Simulation summary

hexagonal Mo2Ir3Rh3 (P-6m2, No. 187) was studied in r²SCAN+rVV10, where its D(E) averaged from about 0.4 eV below to about 0.4 eV above E_F equals 0.699 states/eV per atom.
Within hybrid DFT (HSE06), a neutral hafnium-site vacancy (next to 2 C and 4 N) in monoclinic Hf3ZrC2N2 (C2/m, No. 12) (calculated in a cell of 32 atoms) is found to have a D(E) averaged from about 0.4 eV below to about 0.4 eV above E_F of 0.138 states/eV per atom.
Ir substituting for Sn in SrSnO3 (Imma) (1 in 6) was studied in DFT-PBEsol, where its net spin magnetisation per cell equals 1 μB and its maximum atom-resolved spin moment equals 0.503 μB.
Within hybrid DFT (HSE06), monoclinic Tl5Cl3Br2(010) (C2/m, No. 12) (4.4 Å thin film) is found to have a calculated energy band gap of 4.3 eV.
Within PET-OMat-S (machine-learned potential), FeCo3Ga4 (P4/mmm) is found to have a K_0 of 174 GPa.
monoclinic AgGeSeS2 (C2/m, No. 12) was studied in rVV10, where its heat of formation equals -0.2 eV atom⁻¹.
The (110) surface of Y5Ir4In (P4/mmm) (4.7 Å film) was studied in hybrid DFT (HSE06) (remark: doubtful: it includes the strain energy of another functional's geometry), where its γ_surf equals 1.2 J/m².
Within DFT-PBEsol, trigonal ScAl2In3N6 (P31m, No. 157) is found to have an aggregate compressional wave velocity V_P of 6.695 km/s, a polycrystalline shear wave velocity of 3.451 km/s and an elastic Debye temperature θ_D of 483.4 K.
Within hybrid DFT (HSE06), the (100) surface of Cr8N (P42/mnm) (4.1 Å film) is found to have a D(E) averaged from about 0.2 eV below to about 0.2 eV above E_F of 0.603 states/eV per atom.
Within DFT (r2SCAN), neutral carbon at an interstitial site in tetragonal MgAg2Sn (P4/mmm, No. 123) (32-atom cell, chemical potentials of the pure elements) is found to have a defect formation enthalpy ΔH_f of 3.4 eV.
Within DFT (r2SCAN), the (100) facet of orthorhombic zirconium diselenide (ZrSe2) (Pca21, No. 29) (13.3 Å thin film) is found to have a calculated energy band gap of 1.1 eV. In the lab, bulk ZrSe2 (P-3m1) shows a band gap of 1.18 eV.
As substituting for S (site 3 of 4) in Ca2GeS4 (P21) (1 in 16) was studied in DFT (r2SCAN), where its calculated ε(lowest unoccupied) − ε(highest occupied) equals 0.934 eV.
Within DFT (r2SCAN), Au5Cu (P-62m) is found to have a D(E) averaged from about 0.2 eV below to about 0.2 eV above E_F of 0.288 states/eV per atom.
Within hybrid DFT (HSE06), a neutral oxygen-site vacancy (2-fold site) in rhombohedral Ba2SrV2O8 (R-3m, No. 166) (26-atom cell, chemical potentials of the pure elements) (remark: doubtful: the cell's symmetry or starting geometry may have kept it from a lower structure) is found to have a defect formation enthalpy ΔH_f of 4.9 eV.
triclinic Al5B20C2N23 (P1, No. 1) (dopants far apart) was studied in hybrid DFT (HSE06) (remark: doubtful: the moment doesn't fit the electron count, so bands are partly filled on this k-mesh), where its calculated largest gap near E_F equals 2.966 eV, its calculated ε(lowest unoccupied) − ε(highest occupied) equals 0.000 eV, its net spin magnetisation per cell equals 1 μB and its maximum atom-resolved spin moment equals 0.325 μB.
orthorhombic Ti5Ru6As(001) (Immm, No. 71) (19.3 Å thin film) was studied in DFT-PBEsol, where its vacuum work function equals 4.6 eV.